Calculated properties

Within r²SCAN+U, Ho2Cu2O5 (Pna21) is found to have a volume per atom of 12.9 Å^3/atom. As measured, it has a volume of 13.09 Å³/atom (diffraction).

AgGeCl3 (R3c) was studied in r²SCAN+rVV10, where its volume per atom equals 26.5 Å^3/atom.

Within r²SCAN, CuCoSe6 (P-1) is found to have a volume per atom of 22.1 Å^3/atom.

Ni5ZnTe (P4/mmm) was studied in r²SCAN, where its volume per atom equals 12.9 Å^3/atom.

Within r²SCAN, Sr2CaAl (P4/mmm) is found to have a volume per atom of 39.9 Å^3/atom.

Within r²SCAN+rVV10, osmium heptafluoride (P-1) is found to have a volume per atom of 12.8 Å^3/atom.

Within r²SCAN+rVV10, La6BiAs3P2 (C2/m) is found to have a volume per atom of 29.9 Å^3/atom.

CaCoC (P-1) was studied in r²SCAN, where its volume per atom equals 15.5 Å^3/atom.

Within r²SCAN, Mn2CoB2 (Cmmm) is found to have a volume per atom of 9.2 Å^3/atom.

La2NiRuB2N2 (P-4m2) was studied in r²SCAN, where its volume per atom equals 13.5 Å^3/atom.

PrSbO4 (P21/c) was studied in r²SCAN, where its volume per atom equals 14.4 Å^3/atom.

Sc5ZnIn4 (P4/mmm) was studied in r²SCAN, where its volume per atom equals 21.6 Å^3/atom.